DFT results

Task: estimate the r2SCAN+rVV10 result for BiOS in I4/mmm.
Answer: volume 18.6 Å³/atom

Task: estimate the r2SCAN+rVV10 result for PtGeTe in P213.
Answer: volume 20.6 Å³/atom

Task: estimate the r²SCAN result for MgNi2Si2 in I4/mmm.
Answer: volume 13.8 Å³/atom

Q: What does HSEsol give for Cs4PrSc3P8S28 in C2?
A: The volume is 26.7 Å³/atom.

Q: What does r²SCAN give for AuGaO2 in P63/mmc?
A: The volume is 12.0 Å³/atom.

Q: What does HSE give for rocksalt SrSe in Fm-3m?
A: The volume is 30.9 Å³/atom.
As measured, it has a volume of 30.23 Å³/atom (diffraction).

Q: What does r2SCAN+rVV10 give for Sm16RuZn7Sb32 in I-42m?
A: The volume is 26.6 Å³/atom.

Q: What does r2SCAN+U give for MgFeV(P2O7)2 in P1?
A: The volume is 12.4 Å³/atom.

Q: What does r²SCAN give for Y3Sc5O12 in Ia-3d?
A: The volume is 13.0 Å³/atom.

Q: What does r²SCAN give for Y2Hf2O7 in Imm2 (without spin polarization)?
A: The volume is 12.9 Å³/atom.

Task: estimate the HSE result for GaSb.
Answer: volume 28.9 Å³/atom

Task: estimate the r²SCAN result for CrNi15Si24 in P3m1.
Answer: volume 13.0 Å³/atom

Q: What does r2SCAN+rVV10 give for CdSb2S4 in C2/m?
A: The volume is 24.6 Å³/atom.

Q: What does r²SCAN give for scheelite GdVO4?
A: The volume is 12.2 Å³/atom.
Measurements on GdVO4 (I41/amd) find a volume of 13.63 Å³/atom (diffraction).

Task: estimate the r²SCAN result for La3WSi6O18 in P3.
Answer: volume 13.8 Å³/atom

Q: What does r²SCAN give for Ca2Mg2Al15 in R-3m?
A: The volume is 18.8 Å³/atom.

Q: What does HSE give for CaAl2Se4 in Fddd?
A: The volume is 25.4 Å³/atom.

Q: What does r²SCAN give for LaCu5Sn in Pnma?
A: The volume is 16.1 Å³/atom.

Task: estimate the r2SCAN+rVV10 result for AgBi2Te4 in R-3m.
Answer: volume 31.1 Å³/atom

Task: estimate the GGA-PBEsol result for hexagonal C40 TiSi2.
Answer: volume 13.8 Å³/atom
As measured, TiSi2 (Fddd) has a volume of 14.14 Å³/atom (diffraction).

Task: estimate the r²SCAN result for YInS3 in P21/m.
Answer: volume 27.8 Å³/atom

Task: estimate the revTPSS result for CaCo2As2 in I4/mmm.
Answer: volume 15.8 Å³/atom

Q: What does r²SCAN give for Ag3HfTe4 in P-43m?
A: The volume is 33.4 Å³/atom.

Q: What does r²SCAN give for SrV2O6 in C2/m?
A: The volume is 15.4 Å³/atom.
When SrV2O6 (Pnma) is measured, the volume is 12.49 Å³/atom (diffraction).